Computed values

Q: What does PET-OMat-S (machine-learned potential) give for Sr2FeOsO6 (P4/mmm) (remark: without LO-TO splitting)?
A: The top zone-centre optical mode is 733 cm^-1.

Task: estimate the PET-OMAD-S (machine-learned potential) result for YScAlN3 (Imm2) (remark: without LO-TO splitting).
Answer: top zone-centre optical mode 602 cm^-1

Q: What does PET-OMAD-S (machine-learned potential) give for IrCu (P-1) (remark: without LO-TO splitting)?
A: The top zone-centre optical mode is 322 cm^-1.

Q: What does DFT-PBE give for ZrTiO4 (I-4m2) (-3% biaxial strain in the (001) plane) (remark: without LO-TO splitting)?
A: The top zone-centre optical mode is 699 cm^-1.
Experimentally, unstrained ZrTiO4 (zirconium titanate, Zr/Ti disordered, Pbcn) has a highest zone-centre phonon of 790 cm⁻¹ (powder, Raman spectroscopy).

Task: estimate the PET-MAD-S 1.6 (machine-learned potential) result for TaNbMo2 (P2/m) (remark: without LO-TO splitting).
Answer: top zone-centre optical mode 202 cm^-1

Task: estimate the CHGNet 0.3.0 (machine-learned potential) result for alpha-Pt2Si (+1.5% uniaxial strain along [001], other dimensions held) (remark: without LO-TO splitting).
Answer: top zone-centre optical mode 208 cm^-1

Task: estimate the PET-OMat-S (machine-learned potential) result for Y3Pt4 (R-3) (remark: without LO-TO splitting).
Answer: top zone-centre optical mode 180 cm^-1

Q: What does GFN1-xTB (tight binding) give for SnSi3Ge4 (I-42m) (+2.4% shear strain between [001] and [110]) (remark: without LO-TO splitting)?
A: The top zone-centre optical mode is 353 cm^-1.

Task: estimate the GFN1-xTB (tight binding) result for SnSi5 (P3m1) (remark: without LO-TO splitting).
Answer: top zone-centre optical mode 467 cm^-1

Task: estimate the DFT-PBE result for tetragonal BaTiO3 (P4mm) (-1.2% uniaxial strain along [001]) (remark: without LO-TO splitting).
Answer: top zone-centre optical mode 556 cm^-1
Measurements on unstrained BaTiO3 (P4mm) find a highest zone-centre phonon of 515 cm⁻¹ (single crystal, Raman).

Q: What does PET-OMAD-S (machine-learned potential) give for GeSi7 (Pmm2) (remark: without LO-TO splitting)?
A: The top zone-centre optical mode is 498 cm^-1.

Q: What does DFT-r2SCAN give for InScO3 (R-3c) (remark: without LO-TO splitting)?
A: The top zone-centre optical mode is 652 cm^-1.

Q: What does r2SCAN+rVV10 give for zinc-blende InSb (remark: without LO-TO splitting)?
A: The top zone-centre optical mode is 178 cm^-1.
As measured, InSb (F-43m) has a highest zone-centre phonon of 180 cm⁻¹ (zinc blende, Raman spectroscopy).

Q: What does PET-OMat-S (machine-learned potential) give for Pb4ZnS4Se (Cm) (remark: without LO-TO splitting)?
A: The top zone-centre optical mode is 267 cm^-1.

Task: estimate the DFT (LDA) result for 3R-MoS2 (R3m) (remark: without LO-TO splitting).
Answer: top zone-centre optical mode 471 cm^-1
Experimentally, MoS2 (P63/mmc) has a highest zone-centre phonon of 470 cm⁻¹ (300 K, infrared reflectivity).

Q: What does DFT (LDA) give for ZrS2 (P-3m1) (remark: without LO-TO splitting)?
A: The top zone-centre optical mode is 329 cm^-1.
Experiment gives it a highest zone-centre phonon of 332.7 cm⁻¹ (1T trigonal (phase I), powder, Raman scattering).

Q: What does DFT-PBE give for a sheet of AlI3 (remark: without LO-TO splitting)?
A: The top zone-centre optical mode is 327 cm^-1.

Q: What does DFT-PBEsol give for Ni2SSe (P-6m2) (at 3 GPa) (remark: without LO-TO splitting)?
A: The top zone-centre optical mode is 255 cm^-1.

Q: What does DFT (LDA) give for Ge3SSeTe (P3m1) (remark: without LO-TO splitting)?
A: The top zone-centre optical mode is 236 cm^-1.

Task: estimate the PET-OMat-S+D3(BJ) (machine-learned potential) result for 2H-WSSe (P63mc) (-1% biaxial strain in the (0001) plane) (remark: without LO-TO splitting).
Answer: top zone-centre optical mode 422 cm^-1
Experiment gives WSSe (Janus 2H-type monolayer, P3m1) a highest zone-centre phonon of 423 cm⁻¹ (monolayer, 10 K, Raman).

Q: What does SevenNet-0 (machine-learned potential) give for TiSiN2O (Cc) (-0.5% uniaxial strain along [001]) (remark: without LO-TO splitting)?
A: The top zone-centre optical mode is 900 cm^-1.

Q: What does DFT-PBEsol give for h-ScN (P6_3/mmc) (remark: without LO-TO splitting)?
A: The top zone-centre optical mode is 503 cm^-1.
In experiments on ScN (Fm-3m), the highest zone-centre phonon is 340.7 cm⁻¹ (film, spectroscopic ellipsometry).

Task: estimate the MACE-MPA-0 (machine-learned potential) result for Al2GeSiO7 (Cm) (remark: without LO-TO splitting).
Answer: top zone-centre optical mode 1081 cm^-1

Q: What does PET-OMat-S (machine-learned potential) give for PtCo5Al2 (R-3m) (remark: without LO-TO splitting)?
A: The top zone-centre optical mode is 328 cm^-1.

Task: estimate the DFT-PBEsol result for columbite TiO2 (remark: without LO-TO splitting).
Answer: top zone-centre optical mode 804 cm^-1
Measurements on TiO2 (rutile, P42/mnm) find a highest zone-centre phonon of 826 cm⁻¹ (Raman).

Q: What does PET-OMat-S (machine-learned potential) give for GeTi2VO8 (Cmm2) (remark: without LO-TO splitting)?
A: The top zone-centre optical mode is 767 cm^-1.

Task: estimate the MACE-MPA-0 (machine-learned potential) result for AlIn5NAs5 (Pm) (remark: without LO-TO splitting).
Answer: top zone-centre optical mode 477 cm^-1

Task: estimate the DFT-PBE result for zinc-blende InP (-4.5% biaxial strain in the (001) plane) (remark: without LO-TO splitting).
Answer: top zone-centre optical mode 308 cm^-1
As measured, unstrained InP (zinc blende (B3), F-43m) has a highest zone-centre phonon of 306.9 cm⁻¹ (confocal micro-Raman).

Q: What does DFT-PBEsol give for NaLi3H4 (Pmmm) (remark: without LO-TO splitting)?
A: The top zone-centre optical mode is 1135 cm^-1.

Task: estimate the PET-OMAD-S (machine-learned potential) result for TiAgSi2 (P4/nmm) (remark: without LO-TO splitting).
Answer: top zone-centre optical mode 320 cm^-1

Task: estimate the MACE-MPA-0 (machine-learned potential) result for Cd5ZnS3Se3 (P3m1) (remark: without LO-TO splitting).
Answer: top zone-centre optical mode 285 cm^-1

Q: What does PET-OMat-S (machine-learned potential) give for Ag2CuAl9 (P4/mmm) (remark: without LO-TO splitting)?
A: The top zone-centre optical mode is 309 cm^-1.